Formula & Symmetry & System & Method & Remark & Result & measured \\
\hline
Sc2O3 & R-3c & - & GGA-PBEsol & - & formation energy from the elements -3.61 eV/atom & Sc2O3 (C-type, Ia-3): formation enthalpy = -1906 kJ/mol, or -3.951 eV/atom \\
orthorhombic LaO₃Rh & - & strontium atom occupying a lanthanum lattice site, 25% Sr & GGA-PBEsol & - & length of lattice vector a 5.746 Å; length of lattice vector b 7.790 Å; cell length c 5.441 Å; average distance from the impurity site to the 8 nearest atoms 2.573 Å; relative change in volume per atom -0.646 % & - \\
(010)-oriented GeN₂Sn surface & Ima2 & 11.7 Å film & DFT-LDA & doubtful: it includes the strain energy of another functional's geometry & surface energy γ 1.25 J/m2 & - \\
fluorite-type Al2Cu & Fm-3m & (110) surface, 12.2 Å film & GGA-PBEsol & doubtful & N(E) within ~0.2 eV of E_F 0.343 states/eV per atom & - \\
WHfMo2Se8 & Pmm2 & - & PBE+D3(BJ) & - & N(E) within ~0.4 eV of E_F 0.325 states/eV per atom; enthalpy of mixing ΔH_mix from the Pmm2 end members WMo₃Se₈ and WHf₃Se₈ 41.10 meV atom⁻¹ & - \\
(110)-oriented CrN₂Zr surface & P4/mmm & 8.8 Å film & PW91 & - & N(E) within ~0.2 eV of E_F 0.329 states/eV per atom; spin polarisation near the Fermi level 31.12 %; maximum site-projected spin moment 2.634 μ_B & - \\
LaB5P & P4mm & - & PET-OMat-S (machine-learned potential) & - & V/N 11.8 Å³ per atom & - \\
Al₃As₂GaN₂ & Fmm2 & - & GGA-PBEsol & - & N(E) within ~0.4 eV of E_F 0.163 states/eV per atom; enthalpy of mixing ΔH_mix from the P-4m2 end members Ga₂NAs and Al₂NAs -2.961 meV atom⁻¹ & - \\
MoP & P-6m2 & (11-20) surface, 9.6 Å film & GGA-PBEsol & - & surface energy γ 2.72 J/m2 & - \\
(110)-oriented CoCuNi₂ surface & Pmm2 & 6.0 Å film & GGA-PBEsol & - & mean NN distance 2.414 Å; extent of the slab's atomic coordinates along the surface normal 4.157 Å; minimum interatomic distance 2.393 Å & - \\
Al₃GaO₈Zn₂ & Cm & neutral zinc vacancy (site 2 of 2), 28-atom cell, from the pure elements & GGA-PBE & doubtful: it includes the strain energy of another functional's geometry & defect formation enthalpy ΔH_f 5.35 eV & - \\
Cd₂Mg₇Te₁₀Zn & Pm & - & GGA-PBEsol & - & theoretical band gap E_g 1.48 eV & - \\
Al₂GaInO₆ & R3 & lead atom occupying an aluminum lattice site (site 2 of 2), 1 in 8 & MACE-MPA-0+D3(BJ) (machine-learned potential) & - & substitution energy 6.69 eV & - \\
(11-20)-oriented Al₂CaPbSi surface & P3m1 & 6.5 Å film & GGA-PBEsol & doubtful: it includes the strain energy of another functional's geometry & surface energy γ 0.71 J/m2 & - \\
lautite (CuAsS) & Pnma & P substituting for As, 12.5% P & r²SCAN & - & N(E) within ~0.4 eV of E_F 0.071 states/eV per atom & - \\
B₂Mo & - & (11-20)-oriented slab, about 11 Å thick & rev-vdW-DF2 & - & workfunction 5.47 eV & - \\
(10-10)-oriented 4H-CSi surface & - & 5.3 Å film, hydrogen-capped & SevenNet-0 (machine-learned potential) & - & surface energy referenced to the bulk and molecular H₂ -0.088 J/m2 & - \\
Ga3AlO6 & R3 & Ge substituting for Al, 1 in 4 & GGA-PBE & - & theoretical widest DOS gap near the Fermi level E_F 2.471 eV; theoretical energy of the lowest unoccupied state relative to the highest occupied state 0.000 eV & Al0.5Ga1.5O3 (alloy, monoclinic beta, C2/m): band gap = 5.15 eV (film, XPS energy loss onset) \\
BFe & - & (001)-oriented slab, about 7 Å thick, with P for the outermost B & RPBE & - & magnetic moment 0.55 μ_B/atom & - \\
Na₉P₂Sb & Immm & - & revPBE+D3 & - & V/N 22.9 Å³ per atom & - \\
(0001)-oriented hcp Ag surface & P6₃/mmc & 11.7 Å film & DFT-LDA & doubtful: it includes the strain energy of another functional's geometry & surface energy γ 1.18 J/m2 & Ag (Fm-3m): mean surface energy = 1.14 J/m² (crystal-vapour) \\
AlGa₃N₄ & C2/m & - & HSE & - & theoretical direct band gap 2.663 eV & AlGa3N4 (alloy, P63mc): band gap = 3.95 eV (film, 106 nm, 300 K, spectroscopic ellipsometry) \\
TaNbN2 & Pmm2 & C substituting for N (next to 4 Nb and 2 Ta), 25% C & GGA-PBEsol & - & N(E) within ~0.4 eV of E_F 0.329 states/eV per atom & - \\
MoS₄Ta & P-6m2 & rhenium atom occupying a molybdenum lattice site, 1 in 4 & r²SCAN+rVV10 & - & N(E) within ~0.4 eV of E_F 0.388 states/eV per atom & - \\
Hf₂S₆Sn & C2/m & 2D form, 2 layers & SevenNet-0+D3(BJ) (machine-learned potential) & - & cleavage energy E_cl 0.38 J/m2 & - \\
(010)-oriented NTiZr surface & Cmmm & 7.7 Å film & GGA-PBE & - & workfunction 3.35 eV & - \\
(111)-oriented Ag₃Pt surface & Pm-3m & 4.6 Å film & PW91 & - & workfunction 4.97 eV & - \\
(010)-oriented Se₄VZr surface & Pc & 6.3 Å film & GGA-PBEsol & - & workfunction 5.30 eV & - \\
LiP5 & Pna21 & (100) surface, 15.7 Å film & GGA-PBE & - & surface energy γ 0.64 J/m2 & - \\
YGa2 & P6/mmm & (11-20) surface, 8.5 Å film & GGA-PBEsol & doubtful: it includes the strain energy of another functional's geometry & surface energy γ 1.47 J/m2 & - \\
Li4Co3OF8 & Cm & - & GGA-PBEsol & - & theoretical energy of the lowest unoccupied state relative to the highest occupied state 0.171 eV & - \\
BiSbSeTe₂ & Pm & 2D form, 1 layer & MACE-MPA-0+D3(BJ) (machine-learned potential) & - & formation energy from the elements -0.17 eV/atom & - \\